{"formula": "ZnSc2O4 spinel", "xc": "MACE-MPA-0 (machine-learned potential)", "polycrystalline P-wave velocity [km s⁻¹]": 7.691, "S-wave velocity of the polycrystalline material [km s⁻¹]": 4.060, "elastic-constant Debye temperature T_D [K]": 586.3}
{"formula": "zinc-blende gallium antimonide", "sg": "F-43m, #216", "case": "on the lattice of GaBi", "measured": "GaSb (F-43m): Debye temperature = 269 K (from the low-temperature elastic constants, on a single crystal); unstrained GaSb (F-43m): longitudinal speed of sound = 4.26 km/s (298 K), transverse speed of sound = 2.52 km/s", "xc": "r2SCAN+D4", "polycrystalline P-wave velocity [km s⁻¹]": 3.768, "S-wave velocity of the polycrystalline material [km s⁻¹]": 2.426, "elastic-constant Debye temperature T_D [K]": 250.8}
{"formula": "cubic cadmium(II) sulfide", "sg": "F-43m, #216", "measured": "CdS (wurtzite, P63mc): longitudinal speed of sound = 4.24 km/s, transverse speed of sound = 1.84 km/s, Debye temperature = 215 K (calorimetric, low-temperature limit)", "xc": "PET-OMat-S+D3(BJ) (machine-learned potential)", "polycrystalline P-wave velocity [km s⁻¹]": 4.112, "S-wave velocity of the polycrystalline material [km s⁻¹]": 1.900, "elastic-constant Debye temperature T_D [K]": 217.4}
{"formula": "ZnCo2Te4", "sg": "Fd-3m, #227", "xc": "PET-OMat-S (machine-learned potential)", "polycrystalline P-wave velocity [km s⁻¹]": 3.774, "S-wave velocity of the polycrystalline material [km s⁻¹]": 2.002, "elastic-constant Debye temperature T_D [K]": 232.0}
{"formula": "Co3ZnN", "sg": "Pm-3m", "xc": "PET-OMat-S (machine-learned potential)", "polycrystalline P-wave velocity [km s⁻¹]": 6.246, "S-wave velocity of the polycrystalline material [km s⁻¹]": 3.436, "elastic-constant Debye temperature T_D [K]": 520.7}
{"formula": "PbTiO3 (lead titanium oxide)", "sg": "Pm-3m, #221", "case": "at 20 GPa", "measured": "PbTiO3 (P4mm) at ambient pressure: Debye temperature = 337 K (polycrystal, calorimetric, specific heat)", "xc": "CHGNet 0.3.0 (machine-learned potential)", "polycrystalline P-wave velocity [km s⁻¹]": 6.469, "S-wave velocity of the polycrystalline material [km s⁻¹]": 3.099, "elastic-constant Debye temperature T_D [K]": 460.9}
{"formula": "SnS (tin(II) sulfide)", "sg": "P63/mmc, #194", "measured": "SnS (Pnma): longitudinal speed of sound = 3715 m/s (ultrasonic pulse echo), transverse speed of sound = 1701 m/s (ultrasonic pulse echo), Debye temperature = 198 K (from elastic constants, ultrasonic pulse echo)", "xc": "rev-vdW-DF2", "polycrystalline P-wave velocity [km s⁻¹]": 3.929, "S-wave velocity of the polycrystalline material [km s⁻¹]": 2.045, "elastic-constant Debye temperature T_D [K]": 233.4}
{"formula": "NiTi austenite", "measured": "NiTi (P21/m): Debye temperature = 356.5 K (polycrystal, calorimetric, relaxation calorimetry)", "xc": "MEAM (force field)", "polycrystalline P-wave velocity [km s⁻¹]": 5.676, "S-wave velocity of the polycrystalline material [km s⁻¹]": 2.897, "elastic-constant Debye temperature T_D [K]": 410.3}
{"formula": "rock-salt LiCl", "sg": "Fm-3m", "measured": "longitudinal speed of sound = 5.26 km/s (NaCl structure, polycrystal, derived from elastic constants and density, VRH average), transverse speed of sound = 3.108 km/s (rock salt, 300 K, Hill average of measured single-crystal constants, ultrasonic pulse), Debye temperature = 422 K", "xc": "PET-MAD-S 1.6 (machine-learned potential)", "polycrystalline P-wave velocity [km s⁻¹]": 5.600, "S-wave velocity of the polycrystalline material [km s⁻¹]": 3.308, "elastic-constant Debye temperature T_D [K]": 426.3}
{"formula": "NaCl-type tin(II) selenide", "measured": "SnSe (Pnma): longitudinal speed of sound = 2730 m/s (ultrasonic pulse echo), transverse speed of sound = 1250 m/s (ultrasonic pulse echo); SnSe (orthorhombic, Pnma): Debye temperature = 210 K (80 K)", "xc": "r²SCAN", "polycrystalline P-wave velocity [km s⁻¹]": 3.996, "S-wave velocity of the polycrystalline material [km s⁻¹]": 2.303, "elastic-constant Debye temperature T_D [K]": 253.1}
{"formula": "KPbCl3", "sg": "Pm-3m, #221", "xc": "SevenNet-l3i5 (machine-learned potential)", "polycrystalline P-wave velocity [km s⁻¹]": 3.189, "S-wave velocity of the polycrystalline material [km s⁻¹]": 1.636, "elastic-constant Debye temperature T_D [K]": 163.7}
{"formula": "ordered AlP0.25As0.5Sb0.25", "sg": "Pm, #6", "xc": "PBE", "polycrystalline P-wave velocity [km s⁻¹]": 5.746, "S-wave velocity of the polycrystalline material [km s⁻¹]": 3.294, "elastic-constant Debye temperature T_D [K]": 375.9}